First-principles data

magnesium cadmium oxide (MgCdO2) (space group Pna2_1), temperature: 300; DFT (r2SCAN); c-axis phonon thermal conductivity κph at T = 300 K (Boltzmann transport equation, r²SCAN meta-GGA): 12.38 W/m-K
Th5As4Se (space group Immm); DFT (r2SCAN); heat of formation: -1.6 eV per atom
Fe-Rh compound Fe3Rh (space group Fm-3m); DFT (r2SCAN); magnetic moment per atom: 2.4 Bohr magnetons per atom; vs experimental value: Fe0.75Rh0.25 (alloy): saturation moment per atom 2.39 μB (0 K)
SrAs2P (space group P-1); DFT (r2SCAN); B0: 45 GPa
gadolinium yttrium oxide (Gd3YO6) (space group R-3); Boltzmann equation in r2SCAN; off-diagonal share of the lattice thermal conductivity at 300 K from r2SCAN Boltzmann transport: 3.70 %; mean fractional phonon linewidth at T = 300 K from r²SCAN Boltzmann transport calculations: 1.70 %
titanium tin oxide (Ti3SnO8) (space group P2), (10-1) surface plane; DFT (r2SCAN); E_surf: 1.4 J m-2
nickel osmium oxide (NiOsO4) (space group Cmmm); DFT (r2SCAN); magnetic moment per atom: 0.2 Bohr magnetons per atom
holmium rhodium silicide (HoRh3Si7) (space group R-3c), (11-20) surface plane; r2SCAN+rVV10; work function Φ: 4.7 eV
CuIn2AsSe2 (space group I-4m2); r2SCAN+rVV10; phonon mean free path at 50% cumulative lattice thermal conductivity at 300 K (BTE, r2SCAN): 190.4 nm; proportion of heat-carrying phonon scattering due to four-phonon interactions in an r2SCAN BTE calculation at 300 K: 20.8 %; relative increase in κph at T = 300 K with all elements monoisotopic (r²SCAN including dispersion forces): 0.45 %
Sc2SeS (space group P4/mmm); DFT (r2SCAN); theoretical electronic band gap: 0.0 eV
NbFe2B4 (space group Immm); DFT (r2SCAN); shear modulus: 196 GPa; E: 463 GPa
lanthanum molybdenum oxide (LaMoO4) (space group P2_1/c); r2SCANh; heat of formation: -2.8 eV per atom
chalcopyrite BeSnAs2; DFT (r2SCAN); mean atomic volume: 22 Å³/atom
scandium zirconium nitride (ScZr5N4) (space group C2/m); DFT (r2SCAN); B0: 179 GPa
SrCaYBiO6 (space group P2_1); r2SCAN with independent particles and HSE06's gap; νd: 24.5; variation of the optical absorption onset with polarisation: 0.03 eV; independent-particle electronic dielectric constant: 3.92; photovoltaic efficiency limit for an absorber thickness of 500 nm: 0.0 %; absorption coefficient at 589 nm: 0.00 per μm
NaY(SeO3)2 (space group R3); r2SCAN+rVV10; heat of formation: -1.9 eV per atom
monoclinic Li2ZrO3 (space group C2/c); PBE0; magnetic moment per atom: 0.0 Bohr magnetons per atom
Bi4GeTe7 (space group P-3m1); hybrid DFT (HSE06); theoretical electronic band gap: 0.8 eV; vs experimental value: band gap 0.21 eV (powder, temperature dependence of resistivity in the intrinsic region)
Ca3Bi2Ge3O12 (space group Ia-3d), temperature: 300; Boltzmann equation in PBEsol; directionally averaged lattice thermal conductivity κl at 300 K from the phonon BTE with PBEsol force constants: 1.45 W/m-K; smallest eigenvalue of κ_lat (PBEsol, phonon BTE, T = 300 K): 1.45 W/m-K; ratio of highest to lowest directional lattice thermal conductivity at 300 K from the Boltzmann transport equation with PBEsol: 1.00; mean relative phonon linewidth at 300 K (BTE, PBEsol): 4.94 %; κC/(κP + κC) at T = 300 K (PBEsol phonon BTE): 53.57 %
RbLaW2O8 (space group C2/m); hybrid DFT (HSE06); heat of formation: -2.6 eV per atom
hafnium arsenide (HfAs) (space group P2_13); DFT (r2SCAN); shear modulus: 80 GPa; E: 202 GPa
Li2SnTeO6 (space group Pnn2); hybrid DFT (HSE06); theoretical smallest direct band-gap energy Eg,dir: 4.28 eV; theoretical electronic band gap Eg with SOC included: 4.28 eV; vs experimental value: band gap 4.0 eV
magnesium zinc arsenide (Mg2ZnAs2) (space group P3m1); DFT (r2SCAN); total (electronic + ionic) dielectric constant: 26
lanthanum scandium sulfide (LaScS3) (space group Pnma); DFT (r2SCAN); theoretical electronic band gap: 2.1 eV
Ra2Sc2O5 (space group Pbam); DFT (r2SCAN); heat of formation: -3.3 eV per atom
Rh6Zn5Ga (space group Cmmm); phonons alone in PBEsol, at 300 K; 300 K mean free path of conduction electrons: 21.6 nm
Ca3NF3 (space group Pm-3m); r2SCAN+rVV10; mean atomic volume: 15 Å³/atom
CdAlAsSe (space group Pca2_1); DFT (r2SCAN); heat of formation: -0.7 eV per atom
NdMo6S8 (space group R-3), wavelength: 633, thickness: 10; r2SCAN+rVV10; b*: 3; metric chroma (C*): 3; flat-surface solar absorptance: 60 %; visible light transmittance of a film 10 nm thick: 27 %; spectral width of the hyperbolic region: 0.00 eV; variation of reflectance R with polarisation at 633 nm: 3 points
magnesium zinc oxide (MgZn3O4) (space group Pmn2_1), (110) surface plane; DFT (r2SCAN); E_surf: 1.2 J m-2
ZrSnTe4 (space group Cmc21); HSE06+D3; magnetic moment per atom: 0.0 Bohr magnetons per atom
(210)-oriented CsCl-type IrAl surface; DFT (r2SCAN); work function Φ: 4.6 eV